Simulation summary

crystal, system, functional, result, experimental value
L12 Ni₃Si, -, MS2, bulk modulus B 242 GPa, -
rutile MgF₂, using the r²SCAN-relaxed structure, G0W0 from HSE06, computed smallest valence-to-conduction band separation at the same k-point 13.10 eV, band gap = 12.4 eV (reflectance)